According to DFT (PBEsol), a S-for-Cl substitution (SCl) in Fe2AsCl (space group P4mm, no. 99) (12.5% S doping) has a density of states within about 0.4 eV of the Fermi energy of 0.568 states/eV per atom, a near-E_F spin polarization of -0.95 %, a net spin magnetisation per cell of 35.2 μB and a largest local magnetic moment (spin contribution) of 2.251 μB.
At the LAK level, PbSiGe2 (space group I-42d) shows a V/N of 27.4 Å3/atom.
According to DFT (PBEsol), PdNi3 (space group Pmmm, no. 47) has a V/N of 11.5 Å3/atom.
According to DFT-LDA, L12 Pd3Pt (space group Pm-3m) has a density of states within about 0.4 eV of the Fermi energy of 1.574 states/eV per atom.
At the DFT (PBE) level, a Zn-for-Pt substitution (ZnPt) (site 1 of 3) in Co3Pt2Al (space group P2/m, no. 10) (25% Zn doping) shows a cell parameter a of 5.786 Å, a cell length b of 3.733 Å, a cell length c of 7.432 Å, an average distance from the dopant site to its 12 nearest neighbors of 2.608 Å and a per-atom volume change ΔV/V_0 of -1.668 %.
According to HSE06@PBE, a sheet of Mo3SSe5 (space group Cm) (1 layer) (remark: doubtful) has a conduction band minimum below the vacuum level of 3.25 eV.
According to r2SCAN meta-GGA, PbSi5Ge6 (space group P3m1) has a cell parameter a of 3.992 Å and a cell length c of 19.80 Å.
In the lab, MgZn3O4 (alloy, P63mc) shows a band gap of 3.83 eV (film, optical absorption). According to DFT (PBEsol), the (11-20) surface of MgZn3O4 (space group P3m1) (4.9 Å film) has a calculated VBM–CBM gap of 1.91 eV.
At the DFT (PBE) level, ordered Zr0.5Ti0.5N(11-20) (space group P-6m2, no. 187) (film thickness 7.6 Å) shows a density of states within about 0.2 eV of the Fermi energy of 0.538 states/eV per atom.
At the SCAN level, Al substituting for Sn in SnGe (space group F-43m) (25% Al) shows a density of states within about 0.4 eV of the Fermi energy of 0.286 states/eV per atom.
In the lab, MnSe (P63mc) shows a volume of 24.70 Å³/atom (diffraction). According to MACE-MPA-0 (machine-learned potential), MnSe (manganese selenide) (space group Fm-3m, no. 225) has a V/N of 20.1 Å3/atom.
According to r2SCAN meta-GGA, a 2D sheet of ZrSn2S6 has a ΔE_f of -0.88 eV per atom.
At the DFT (PBEsol) level, an As-for-Si substitution (AsSi) (site 1 of 7) in ordered Ge0.125Si0.875 (space group Pm, no. 6) (1 of 28 replaced) shows a calculated gap between the highest occupied and lowest unoccupied levels of 0.000 eV.
At the r2SCAN meta-GGA level, a neutral In self-interstitial (In_i) in α′-Ag3In (32 atoms per supercell) shows a density of states within about 0.4 eV of the Fermi energy of 0.287 states/eV per atom.
According to r2SCAN meta-GGA, a 2D sheet of TaMoS4 (space group Pm, no. 6) (2-layer stack) has a density of states within about 0.2 eV of the Fermi energy of 0.425 states/eV per atom.
At the LAK level, a neutral Ga vacancy (4-fold site) in GaAlNAs (space group P3m1) (32-atom cell, from the pure elements) (remark: doubtful: it includes the strain energy of another functional's geometry) shows a formation energy of 0.89 eV.
At the PBE0@PBE level, a neutral vacant O site (VO) (next to 1 Al) in In2GaAlO6 (space group P-6m2, no. 187) (30 atoms per supercell) shows a calculated width of the largest electronic gap close to E_F of 1.755 eV and a calculated gap between the highest occupied and lowest unoccupied levels of 1.635 eV.
According to PBE+D3(BJ), an In-for-Al substitution (InAl) (site 3 of 4) in ordered AlP0.75As0.25 (space group R3m, no. 160) (1 of 16 replaced) (remark: doubtful: it includes the strain energy of another functional's geometry) has a substitution energy of 0.88 eV.
At the r2SCAN meta-GGA level, Ga substituting for In in a sheet of InSe (1 in 16) shows an ionization potential of 5.66 eV.
At the MACE-MPA-0+D3(BJ) (machine-learned potential) level, AlB5N6 (space group P31m, no. 157) shows an excess enthalpy over a mechanical mixture of P63mc AlN and P63mc BN of 161.6 meV atom⁻¹.
According to DFT (PBEsol), a (11-20) thin film of TiCu (ca. 8 Å thick, outermost titanium exchanged for tungsten) has a work function φ of 4.36 eV.
At the PET-OMat-S (machine-learned potential) level, MnFe3(0 1 0) (space group Cmmm, no. 65) (film thickness 6.0 Å) shows a surface energy of 2.55 J/m2.
At the DFT (PBEsol) level, TaMoCo2(1 1 0) (space group Pmmm, no. 47) (film thickness 6.5 Å) shows a surface energy of 2.81 J/m2.
At the HSEsol level, In2GaAs3(0 1 0) (space group Cc, no. 9) (film thickness 19.0 Å) shows a conduction band minimum below the vacuum level of 4.20 eV.
According to MACE-MPA-0 (machine-learned potential), a neutral vacant Cd site (VCd) (next to 2 S and 2 Se) in Cd3S2Se (space group Imm2, no. 44) (supercell size: 30 atoms, reference: pure elements) has a formation energy of 2.43 eV.
According to PBEsol+SOC, a Ga-for-Si substitution (GaSi) in orthorhombic palladium monosilicide (25% Ga doping) has a density of states within about 0.4 eV of the Fermi energy of 0.245 states/eV per atom.
At the MACE-MPA-0+D3(BJ) (machine-learned potential) level, a neutral vacant Zr site (VZr) in Ba2ZrTiO6 (space group Fm-3m, no. 225) (supercell size: 40 atoms, reference: pure elements) shows a formation energy of 14.85 eV.
According to DFT (PBE), CdSnSb2(11-20) (space group R3m, no. 160) (film thickness 7.1 Å) has a work function φ of 4.74 eV.
At the r²SCAN+D3(BJ)-ATM level, a Ti-for-Nb substitution (TiNb) in hexagonal niobium diboride (1 of 8 replaced) shows a substitution energy of -1.20 eV.
According to LAK, CaH2GeO4 (space group I-42d, no. 122) (remark: doubtful: it includes the strain energy of another functional's geometry) has a ΔE_f of -1.99 eV per atom.
At the PBEsol+D3(BJ)+SOC level, In2AlGaN4 (space group P3m1) shows a calculated VBM–CBM gap of 0.61 eV.
According to r²SCAN+D4, Au3MgZn2 (space group P-3m1, no. 164) has a density of states within about 0.4 eV of the Fermi energy of 0.227 states/eV per atom.